Simulation summary

We ran PET-OMAD-S (machine-learned potential) on Hf_Ta (3-fold site) in ordered Ta0.5Nb0.5N [P-6, hexagonal] (1 out of 9) and found that its substitution energy is -0.57 eV.

When Sn_i (q = 0) in S1 Se1 Sn1 [P-3m1, trigonal] (24-atom supercell) is calculated with PBE+D3, the computed gap between filled and empty levels is 0.000 eV.

We ran PBE+D3(BJ) on Sb_Te (q = 0) (3-fold site) in Sb2 Se1 Te2 [R3m, rhombohedral] (pure-element reservoirs, 35-atom supercell) (remark: doubtful) and found that its formation energy is 0.46 eV.

When Mo1 S8 V1 W2 [P3m1, trigonal] is calculated with PBE+D3(BJ), the formation energy is -0.97 eV/atom.

We ran SevenNet-0+D3(BJ) (machine-learned potential) on Sb substituting for Se (site 2 of 4) in WSSe [P3m1] (1 in 12) and found that its substitution energy is 1.10 eV.

We ran SevenNet-l3i5 (machine-learned potential) on K2MgH2F2 [I4/mmm] and found that its elastic constant C44 is 16.77 GPa, its Poisson's ratio (Hill average) is 0.163, its longitudinal speed of sound in a polycrystal is 5.039 km/s, its transverse speed of sound in a polycrystal is 3.198 km/s and its elastic Debye temperature is 408.8 K.

We ran r2SCAN+rVV10 on orthorhombic ZrRuP(001) surface (3.6 Å thick) and found that its surface energy is 2.43 J/m2.

When Ge3 Pb1 Si2(010) surface [Imm2, orthorhombic] (18.4 Å thick) is calculated with AM05, the density of states within about 0.2 eV of the Fermi level is 0.316 states/eV per atom.

We ran EAM (force field) on the (110) surface of Co2Cu2Al [Imm2] (6.2 Å film) and found that its surface energy is 1.55 J/m2.

When the (11-20) surface of YScInN3 [P3m1] (8.4 Å film) is calculated with PET-OMAD-S (machine-learned potential), the surface energy is 2.15 J/m2.

When Mg1 Sn1 Te4 Ti1 [R3m, rhombohedral] is calculated with rev-vdW-DF2, the computed band gap is 0.00 eV.

When F6 Ge1 K2 [P-3, trigonal] is calculated with LDA, the computed widest gap near the Fermi level is 5.974 eV and the computed gap between filled and empty levels is 5.974 eV.

When B2PN [Cm] is calculated with MACE-MPA-0 (machine-learned potential), the longitudinal speed of sound in a polycrystal is 9.871 km/s, the transverse speed of sound in a polycrystal is 5.505 km/s and the elastic Debye temperature is 878.5 K.

We ran PET-OMat-S (machine-learned potential) on AgCuAu2Sn2 [Immm] and found that its volume is 19.8 Å³/atom.

When a sheet of Bi4Se5Te [C2/m] (1 layer) is calculated with PBE+D3(BJ), the ionization potential is 5.87 eV.

We ran r2SCAN on Ga_Al (q = 0) (site 1 of 3) in ordered Ga0.4Al0.6Sb [Cm, monoclinic] (pure-element reservoirs, 30-atom supercell) and found that its formation energy is 0.06 eV.

When Nb1 O7 P2 (Pa-3) is measured, a = 8.083 Å (diffraction). We ran PBEsol on Nb1 O7 P2 [Pa-3, cubic] and found that its lattice constant a is 8.354 Å.

We ran PET-OMat-S (machine-learned potential) on ordered Hf0.5Ti0.5MoSi2 [C2/m, monoclinic] (remark: without LO-TO splitting) and found that its highest zone-center phonon is 439 cm-1.

We ran PBE+D3(BJ) on monoclinic InGaO3(100) surface [C2/m, monoclinic] (12.7 Å thick) and found that its ionization potential is 6.76 eV.

Experiment gives Se2 Sn1 (P-3m1) a band gap of 1.0 eV (n-type). We ran SCAN on Al_Sn in Se2 Sn1 [I41/amd, tetragonal] (1 out of 8) and found that its computed widest gap near the Fermi level is 0.376 eV and its computed gap between filled and empty levels is 0.000 eV.

When C2 Cs2 Pd1(11-20) surface [P-3m1, trigonal] (8.6 Å thick) is calculated with PBE, the ionization potential is 2.40 eV.

When ordered Ga0.5Al1.5O3(11-20) surface [R-3, rhombohedral] (4.8 Å thick) is calculated with PBE, the electron affinity is 3.93 eV.

We ran SevenNet-0+D3(BJ) (machine-learned potential) on Cs2 F1 H1 [R-3m, rhombohedral] and found that its bulk modulus is 12 GPa.

When Mn substituting for Li in Na2LiF3 [P-3m1] (1 in 4) is calculated with LDA (remark: doubtful: it includes the strain energy of another functional's geometry), the substitution energy is 5.79 eV.

When V_Ga (q = 0) in Ga1 O4 Sc1 Zn1 [R3m, rhombohedral] (28-atom supercell) is calculated with PBEsol, the mean outward shift of the defect site's first shell of neighbours is 0.218 Å and the largest shift of a host atom is 0.822 Å.

We ran PBE on scheelite LaNbO4(001) surface (8.8 Å thick) and found that its electron affinity is 3.01 eV.

We ran PBEsol on Au1 In1 Sn1 [R-3m, rhombohedral] and found that its computed band gap is 0.00 eV.

Measurements on Mg0.5Zn0.5O (alloy) find a band gap of 4.5 eV (film). We ran PBE0@PBE on ordered Mg0.5Zn0.5O(11-20) surface [R-3m, rhombohedral] (4.5 Å thick) and found that its computed band gap is 2.66 eV.

We ran LDA on the (100) surface of Si3C2Ge [Imm2] (9.4 Å film) and found that its electron affinity is 4.88 eV.

When an isolated sheet of Al2 Cl1 P1 [Pmn21, orthorhombic] (2 ML) is calculated with PBE+D3(BJ), the ionization potential is 6.07 eV.

When a neutral Se-on-Te antisite (next to 2 Bi and 1 Sc) in a sheet of BiScSeTe2 (20-atom cell) is calculated with PBEsol, the computed widest gap near the Fermi level is 0.700 eV and the computed gap between filled and empty levels is 0.700 eV.

We ran r2SCAN on Sn substituting for Ga (site 2 of 2) in GaAlAs2 [R3m] (12.5% Sn) and found that its lattice constant a is 4.053 Å, its lattice constant c is 39.33 Å, its mean distance from the doped site to its 4 nearest neighbours is 2.621 Å and its change in volume per atom is 2.175 %.